We ran r2SCAN on titanium at the hafnium position in CuHfPd₂ [#59] (1 in 8) and found that its cell parameter a is 4.555 angstrom, its lattice constant b is 5.545 angstrom, its length of lattice vector c is 4.802 angstrom, its mean distance between the dopant and its 12 nearest neighbours is 2.749 angstrom and its per-atom volume change ΔV/V0 is -0.916 %. We ran r2SCAN on RhTa [#123] and found that its cell parameter a is 2.854 angstrom, its length of lattice vector c is 3.832 angstrom, its volumetric mass density is 15.10 g/cm3, its average distance from each atom to its closest neighbor is 2.783 angstrom and its separation of the closest pair of atoms is 2.783 angstrom. When AgF₄Rh [#65] is calculated with r2SCAN+rVV10, the cell parameter a is 7.441 angstrom, the lattice constant b is 7.481 angstrom and the length of lattice vector c is 3.102 angstrom. We ran r2SCAN on yttrium at the platinum position in pyrite N₂Pt (1 in 8) and found that its cell parameter a is 4.917 angstrom, its mean distance between the dopant and its 6 nearest neighbours is 2.280 angstrom and its per-atom volume change ΔV/V0 is 5.630 %. We ran r2SCAN on nickel at the aluminum position in alpha-AgAlO₂ (14.3% Ni) and found that its cell parameter a is 2.886 angstrom, its length of lattice vector c is 18.36 angstrom, its mean distance between the dopant and its 6 nearest neighbours is 1.972 angstrom and its per-atom volume change ΔV/V0 is 0.402 %. We ran r2SCAN on Mo₂TaVW₄ [#115] and found that its cell parameter a is 4.462 angstrom and its length of lattice vector c is 6.313 angstrom. We ran r2SCAN on MgO₅TiZr [#8] and found that its cell parameter a is 10.09 angstrom, its lattice constant b is 3.836 angstrom and its length of lattice vector c is 10.26 angstrom. We ran r2SCAN on As₃PSc₈Te₃ [#166] and found that its cell parameter a is 7.852 angstrom and its length of lattice vector c is 19.89 angstrom. We ran r2SCAN on Nb2C [Pbcn] and found that its cell parameter a is 4.959 angstrom, its lattice constant b is 6.259 angstrom and its length of lattice vector c is 5.428 angstrom. We ran PBEsol on GaMg₃ [#187] and found that its cell parameter a is 3.176 angstrom and its length of lattice vector c is 9.555 angstrom. We ran r2SCAN on iron at the copper position (site 1 of 2) in Cu₂Ti [#194] (1 in 24) and found that its cell parameter a is 4.859 angstrom, its length of lattice vector c is 7.902 angstrom, its mean distance between the dopant and its 6 nearest neighbours is 2.428 angstrom and its per-atom volume change ΔV/V0 is 0.249 %. When gallium at the germanium position in GeInN₃Zn [#4] (1 in 6) is calculated with r2SCAN, the cell parameter a is 5.716 angstrom, the lattice constant b is 5.333 angstrom, the length of lattice vector c is 5.735 angstrom, the mean distance between the dopant and its 4 nearest neighbours is 1.934 angstrom and the per-atom volume change ΔV/V0 is 0.232 %. We ran r2SCAN on Ba₂Mg₅Si₃ [#99] and found that its cell parameter a is 4.647 angstrom, its length of lattice vector c is 11.81 angstrom, its volumetric mass density is 3.127 g/cm3, its average distance from each atom to its closest neighbor is 2.854 angstrom and its average distance between Ba and its 12 nearest neighbours is 3.556 angstrom. When iron at the nickel position in Al₆CoCu₃Ni₂ [#65] (1 in 4) is calculated with PBEsol, the cell parameter a is 5.898 angstrom, the lattice constant b is 17.27 angstrom, the length of lattice vector c is 2.867 angstrom, the mean distance between the dopant and its 8 nearest neighbours is 2.476 angstrom and the per-atom volume change ΔV/V0 is -0.134 %. When Ta5W4Pd [P4/mmm] is calculated with r2SCAN, the cell parameter a is 3.244 angstrom and the length of lattice vector c is 15.96 angstrom. We ran r2SCAN on L12 Ni₃Sn and found that its cell parameter a is 3.688 angstrom. In experiments on it, a = 3.734 Å (single crystal, single-crystal X-ray diffraction). When AlRhRuSi [#216] is calculated with r2SCAN, the cell parameter a is 5.881 angstrom. We ran r2SCAN on nitrogen at the boron position in B₃Ru₇ [#186] (1 in 12) and found that its cell parameter a is 7.459 angstrom, its length of lattice vector c is 4.710 angstrom, its mean distance between the dopant and its 6 nearest neighbours is 2.114 angstrom and its per-atom volume change ΔV/V0 is 0.112 %. When Ge substituting for Ga (next to 6 Cr, 4 Ga and 4 Mn) in Cr3MnGa2 [P4mm] (1 in 8) is calculated with r2SCAN, the cell parameter a is 2.914 angstrom, the length of lattice vector c is 8.476 angstrom, the mean distance between the dopant and its 14 nearest neighbours is 2.674 angstrom and the per-atom volume change ΔV/V0 is -0.254 %. When Sc8Te [P-62m] is calculated with r2SCAN, the cell parameter a is 8.475 angstrom and the length of lattice vector c is 3.539 angstrom. When BaRh₂Zn [#160] is calculated with r2SCAN, the cell parameter a is 4.403 angstrom and the length of lattice vector c is 16.60 angstrom. We ran r2SCAN on Co substituting for Pd in SrPdAs [P63/mmc] (1 in 8) and found that its cell parameter a is 4.276 angstrom, its length of lattice vector c is 8.910 angstrom, its mean distance between the dopant and its 3 nearest neighbours is 2.322 angstrom and its per-atom volume change ΔV/V0 is -0.942 %. When aluminum at the cadmium position in ordered Mg₀.₅Cd₀.₂₅Zn₀.₂₅Te [#38] (1 in 4) is calculated with r2SCAN, the cell parameter a is 4.493 angstrom, the lattice constant b is 9.194 angstrom, the length of lattice vector c is 12.64 angstrom, the mean distance between the dopant and its 4 nearest neighbours is 2.671 angstrom and the per-atom volume change ΔV/V0 is -0.498 %. We ran r2SCAN on Bi substituting for Hf in a sheet of HfZr2S6 (1 in 4) and found that its cell parameter a is 6.404 angstrom, its geometric thickness (center to center of the outermost atoms) is 2.975 angstrom, its mean distance between the dopant and its 6 nearest neighbours is 2.758 angstrom and its change in the in-plane area per atom is 1.299 %. We ran r2SCAN on CrTa₄W [#123] and found that its cell parameter a is 3.190 angstrom and its length of lattice vector c is 9.764 angstrom. We ran PBEsol on InPO4 [I-4] and found that its cell parameter a is 5.220 angstrom, its length of lattice vector c is 7.672 angstrom, its volumetric mass density is 3.333 g/cm3, its average distance from each atom to its closest neighbor is 1.628 angstrom and its separation of the closest pair of atoms is 1.546 angstrom. In experiments on InPO4 (Cmcm), the density is 4.9 g/cm³. When CsIn₃ [#119] is calculated with r2SCAN, the cell parameter a is 7.126 angstrom and the length of lattice vector c is 16.92 angstrom. When CsIn3 (I-4m2) is measured, a = 7.047, c = 16.803 Å (diffraction). When bismuth at the sulfur position (site 2 of 2) in S₂Se₆TaW₃ [#156] (1 in 6) is calculated with r2SCAN+D3(BJ), the cell parameter a is 3.316 angstrom, the length of lattice vector c is 25.98 angstrom, the mean distance between the dopant and its 3 nearest neighbours is 2.878 angstrom and the per-atom volume change ΔV/V0 is 1.933 %. When orthorhombic CuGeO3 [Pmma] is calculated with r2SCAN+D3(BJ) (remark: not the ground state), the cell parameter a is 8.249 angstrom, the lattice constant b is 2.937 angstrom and the length of lattice vector c is 4.844 angstrom. In the lab, CuGeO3 (Pmma) shows a = 8.5, b = 2.93, c = 4.8 Å (diffraction, on the paper's own axes). When nitrogen at the oxygen position (next to 4 Lu) in pyrochlore Ir₂Lu₂O₇ (1 in 28) is calculated with r2SCAN, the cell parameter a is 10.07 angstrom, the mean distance between the dopant and its 4 nearest neighbours is 2.139 angstrom and the per-atom volume change ΔV/V0 is 0.337 %. When tantalum at the tin position (5-fold site) in S₂Se₂SnZr [#8] (1 in 4) is calculated with r2SCAN, the cell parameter a is 12.89 angstrom, the lattice constant b is 7.528 angstrom, the length of lattice vector c is 7.567 angstrom, the mean distance between the dopant and its 5 nearest neighbours is 2.494 angstrom and the per-atom volume change ΔV/V0 is -0.814 %. We ran r2SCAN on bismuth at the phosphorus position in Ag₃PS₄ [#31] (1 in 4) and found that its cell parameter a is 7.786 angstrom, its lattice constant b is 6.929 angstrom, its length of lattice vector c is 6.636 angstrom, its mean distance between the dopant and its 4 nearest neighbours is 2.491 angstrom and its per-atom volume change ΔV/V0 is 4.244 %.